How well do first-principles methods describe C5H6N2NiO6 (P-1)?

### Volume
| source | value | notes |
|---|---|---|
| r2SCAN+U+rVV10 | 9.21 Å³/atom | calculated |
| measured | 9.54 Å³/atom | 200 K, diffraction |
| measured | 9.49 Å³/atom | 100 K, diffraction |